First-principles data

Compound, Symmetry, Case, Theory, Remark, Result, observed
gamma-CuBr, F-43m, -, PET-OMAD-S (machine-learned potential), without LO-TO splitting, highest zone-center phonon 142 cm-1, "highest zone-centre phonon = 138 cm⁻¹ (single crystal, 80 K, Raman)"
In2PO5, P-1, -1.5% biaxial strain in the (001) plane, HSE06@PBE, -, calculated smallest direct gap 3.902 eV, -
NbTiWSi6, "P2, monoclinic", -, PET-OMAD-S (machine-learned potential), without LO-TO splitting, highest zone-center phonon 401 cm-1, -
Sr2HfSnO6, "Fm-3m, cubic", in the unit cell of Sr2HfGeO6, r2SCAN, -, mean distance to the nearest neighbour 2.132 Å; mean distance from the Sn site to its 6 nearest neighbours 1.964 Å, -
Na2HgCl3, "P-3m1, trigonal", -, AM05, -, density of states within about 0.2 eV of the Fermi level 0.765 states/eV per atom, -
Fe4Co3Ni, "Pmm2, orthorhombic", -, EAM (force field), -, shear modulus (Hill average) 39.33 GPa; Young's modulus (Hill average) 108.3 GPa, -
ordered AlSb0.5As0.5, "F-43m, cubic", -, LDA, -, hole mass (harmonic mean over directions) 0.182 m_e, -
GeSe, -, "ultrathin sheet, uniaxial strain of +1.6% in the sheet plane, transverse to the shortest primitive vector", PET-OMAD-S (machine-learned potential), -, "energy relative to the unstrained cell 1.459 meV/atom; uniaxial stress, positive in tension 0.511 N/m", -
hexagonal diamond Si, "P63/mmc, hexagonal", -, GW (G0W0 from LDA), -, calculated smallest direct gap 1.536 eV, "Si (phase not stated): smallest direct gap = 3.4 eV (4.2 K, at the Γ point)"
Au, -, -, PBE, -, elastic constant C44 27.96 GPa; Poisson's ratio (Hill average) 0.433; longitudinal speed of sound in a polycrystal 3.024 km/s; transverse speed of sound in a polycrystal 1.039 km/s; elastic Debye temperature 133.8 K, "C44 = 41.5 GPa (fcc, single crystal, 298 K), Poisson's ratio = 0.42 (hard drawn), longitudinal speed of sound = 3.355 km/s (cubic, 0 K), transverse speed of sound = 1.2 km/s (polycrystal, 295 K), Debye temperature = 165 K (fcc)"
ordered Mg0.5Zn1.5PbS3, "P4/mmm, tetragonal", -, PBE, -, volume 22 Å³/atom, -
ScGaN2, P3m1, on the lattice of ScInN2, PBE, -, calculated smallest direct gap 1.307 eV, -
ordered SrHf0.5Ti0.5O3, "Pmm2, orthorhombic", -, PBE, -, electron effective mass 1.30 m_e, -
CsAgO, "Cmcm, orthorhombic", -, PBEsol, -, volume 29 Å³/atom, CsAgO (I4/m): volume = 27.01 Å³/atom (diffraction)
ordered Sc0.25In0.25Al0.25Ga0.25N, "Imma, orthorhombic", -, PBEsol, -, lattice constant a 6.137 Å; lattice constant b 6.225 Å; lattice constant c 8.678 Å; density 6.261 g/cm³; mean distance to the nearest neighbour 2.126 Å; shortest distance from In to its first shell of neighbours 2.257 Å, -
W3S4Se2, -, ultrathin sheet, GFN1-xTB (tight binding), -, electron effective mass 0.42 m_e, -